First-principles data

formula & symmetry & case & method & remark & V/N [Å³/atom] & experiment \\
\hline
InGa₂P₃ & P6₃mc & - & r2SCAN+D3(BJ)-ATM & - & 21.8 & - \\
calcium hexaboride (CaB₆) & Pm3̄m & - & MS2 & - & 10.1 & volume 10.21 Å³/atom (diffraction) \\
pyrite-type ruthenium diselenide & - & - & SevenNet-l3i5 (machine-learned potential) & - & 18.1 & volume 17.42 Å³/atom (diffraction) \\
Ba₃HfSn₂O₉ & P4/mmm & - & PBE & - & 14.6 & - \\
zinc germanium nitride (ZnGeN₂) & P3m1 & - & LDA & - & 11.2 & ZnGeN2 (Pna21): volume 11.40 Å³/atom (diffraction) \\
CrAl3O6 & R3 & at 3 GPa & PBE & - & 9.0 & - \\
Fe₃Ni₂ & P4/mmm & +2.4% (001) biaxial strain & PET-OMat-S (machine-learned potential) & - & 11.6 & - \\
TaNbO₄ & Cmmm & - & PBE & - & 12.0 & - \\
Zr₅Al₂C₃ & R3̄m & uniaxial [112̄0] strain of -1.5% & PET-OMAD-S (machine-learned potential) & - & 16.0 & - \\
ZrGe₂SiO₈ & C2 & +3% (001) biaxial strain & SevenNet-l3i5 (machine-learned potential) & - & 19.9 & - \\
perovskite barium stannate & - & - & PBEsol & - & 14.1 & volume 13.87 Å³/atom (diffraction) \\
W₂MoO₉ & Cmmm & -0.8% (001) biaxial strain & PET-OMAD-S (machine-learned potential) & - & 14.8 & - \\
platinum silicide (PtSi) & P6₃/mmc & - & PBEsol & - & 15.7 & PtSi (Pnma): volume 14.79 Å³/atom (diffraction) \\
BST50 (BaSrTi₂O₆) & R3m & -1% (0001) biaxial strain & PBEsol & - & 12.2 & - \\
NiAgIn₄ & I422 & +1% (001) biaxial strain & r2SCAN & - & 20.5 & - \\
AgGaOS & Pmm2 & -1.2% biaxial strain in the (010) plane & PBEsol & - & 16.7 & - \\
CdCuO2 & P3m1 & +1.6% uniaxial strain along [0001] & LDA & doubtful & 12.9 & - \\
YVO₃ & P6₃/mmc & - & PBE & - & 12.7 & YVO3 (Pnma): volume 11.14 Å³/atom (diffraction) \\
Ga₈P₃NAs₄ & R3m & - & PBEsol & - & 20.1 & - \\
CuSn₄ & Ccce & -2% (001) biaxial strain & CHGNet 0.3.0 (machine-learned potential) & - & 24.5 & - \\
Heusler MnPd₂Sb & Fm3̄m & uniaxial [001] strain of -0.8% & PBEsol & - & 16.1 & unstrained MnPd2Sb (Fm-3m): volume 16.57 Å³/atom (diffraction) \\
Ge7Si & P3m1 & - & PBE & - & 23.4 & - \\
Ru₃PtPdNi & Pmm2 & +1% (001) biaxial strain & PBE & - & 14.0 & - \\
barium aluminum tantalate (Ba₂AlTaO₆) & Fm3̄m & - & MACE-MPA-0 (machine-learned potential) & - & 13.0 & - \\
Ti₅Al₂C₃ & R3̄m & - & MACE-MPA-0 (machine-learned potential) & - & 13.2 & - \\
PtNiSi₂ & Pmn2₁ & - & PET-OMAD-S (machine-learned potential) & - & 13.4 & - \\
lithium arsenide (Li₃As) & P6/mmm & - & LDA & - & 20.7 & Li3As (P63/mmc): volume 16.27 Å³/atom (diffraction) \\
K2Sr3La2O7 & Immm & - & PET-OMAD-S (machine-learned potential) & - & 18.1 & - \\
Ga₂AsBi & P4̄m2 & - & r2SCAN & - & 27.1 & - \\
Mg₂ZnO₃ & P3m1 & +1.6% (0001) biaxial strain & PET-OMat-S (machine-learned potential) & - & 12.4 & - \\
V₂Al₅ & P4/mbm & +0.5% (001) biaxial strain & PBEsol & - & 15.5 & - \\
InAlN2 & P3m1 & - & PBE & - & 13.2 & - \\